Calculated properties

| compound | space group | system | functional | remark | highest-frequency Γ mode without LO–TO splitting [cm⁻¹] | expt. |
|---|---|---|---|---|---|---|
| In2S3 | R-3c | - | PBEsol+D3 | without LO-TO splitting | 350 | In2S3 (tetragonal defect spinel, I41/amd): highest zone-centre phonon 367 cm⁻¹ (Raman scattering) |
| AgY3Mg3Si2 | P-62m, no. 189 | - | PET-OMat-S (machine-learned potential) | without LO-TO splitting | 290 | - |
| ScGaCO | R-3m | - | SevenNet-0 (machine-learned potential) | without LO-TO splitting | 580 | - |
| PtRuSc2 | P4/mmm, no. 123 | +3% biaxial strain in (100), no Poisson relaxation | GGA-PBEsol | without LO-TO splitting | 305 | - |
| Ca3Sr2Ba | P4/mmm, no. 123 | - | GGA-PBEsol | without LO-TO splitting | 139 | - |
| Rb2SnCl6 | P-3m1 | - | r²SCAN | without LO-TO splitting | 306 | Rb2SnCl6 (Fm-3m): highest zone-centre phonon 318.2 cm⁻¹ (single crystal, 295 K, Raman) |
| CuPt4 | I4/m, no. 87 | - | r²SCAN | without LO-TO splitting | 183 | - |
| AgSrP | P-6m2, no. 187 | - | PET-OMAD-S (machine-learned potential) | without LO-TO splitting | 253 | - |
| CoCaLiH6 | F-43m, no. 216 | (110) in-plane biaxial strain of -2% | GGA-PBEsol | without LO-TO splitting | 1897 | - |
| CuAg | Pm-3m, no. 221 | - | PET-OMat-S (machine-learned potential) | without LO-TO splitting | 183 | - |
| LaScIn2O6 | R-3 | +1.6% uniaxial strain along [11-20], other dimensions held | r²SCAN | without LO-TO splitting | 578 | - |
| TiBaP2 | R-3m, no. 166 | cell parameters taken from BaZrP2 | HSE | without LO-TO splitting | 280 | - |